| Crystal | Symmetry | System | Method | Remark | Result | expt. |
|---|---|---|---|---|---|---|
| CoHf6Te2 | P-62m | - | HSE06 | - | N(E) within ~0.2 eV of E_F 0.411 states/eV per atom | - |
| Ni2Mn3 | P4/mmm | - | BEEF-vdW | doubtful | N(E) within ~0.2 eV of E_F 0.793 states/eV per atom; spin polarisation of the electronic states near the Fermi level -18.90 %; maximum site-projected spin moment 3.486 μ_B | - |
| Al2Ga5InP2As6 | Fmm2 | -4.5% (001) biaxial strain, out-of-plane dimension fixed | r2SCAN | - | average electron effective mass 0.36 m_0 | - |
| Hf3PdSi3 | C2/m | - | MACE-MPA-0 (machine-learned potential) | without LO-TO splitting | maximum zone-center phonon frequency (no LO-TO splitting) 435 cm⁻¹ | - |
| HfCrNi6 | Pmm2 | - | r2SCAN | - | N(E) within ~0.4 eV of E_F 1.012 states/eV per atom; maximum site-projected spin moment 2.693 μ_B | - |
| Ca3La6BC2Sn3 | C2/m | - | optB88-vdW | doubtful: it includes the strain energy of another functional's geometry | formation energy -0.50 eV per atom | - |
| PbGeBr4 | C2/m | - | DD-r2SCANH | - | calculated energy band gap 3.56 eV | - |
| C10H10F6IN2P | C2/m | -0.5% isotropic strain within the (100) plane | r2SCAN+D3(BJ) | - | a-axis length 13.68 Å; unit-cell edge length b 6.546 Å; lattice parameter c 8.119 Å; crystallographic density D_x 2.039 g/cc; mean nearest-neighbour (NN) spacing 1.263 Å; shortest P nearest-neighbour distance 1.617 Å | C10H10F6IN2P (C2/m): a = 13.683, b = 6.749, c = 8.405 Å (single crystal, 170 K, single-crystal X-ray diffraction, on the paper's own axes) |